Calculated properties

DFT-PBE gives C$_{5}$HfSi$_{4}$ in I-4m2 (remark: without LO-TO splitting) a highest-frequency Γ mode without LO–TO splitting of 859 cm⁻¹. SevenNet-l3i5+D3(BJ) (machine-learned potential) gives Mg$_{4}$O$_{5}$Zn in R-3m (+1.5% biaxial strain in the (10-10) plane) a volume of 9.6 Å³/atom. DFT-PBEsol gives GeRb$_{8}$S$_{8}$Sn in F-43m (+1.5% uniaxial strain along [001], other dimensions held) an average nearest-neighbour interatomic distance of 2.757 Å, a shortest Sn–X distance (X in the first shell) of 2.408 Å and a largest Sn–ligand distance in the first coordination shell of 2.408 Å. rev-vdW-DF2 gives CdCl$_{2}$ in R-3m a volume of 24.9 Å³/atom. When it is measured, the volume is 24.94 Å³/atom (diffraction).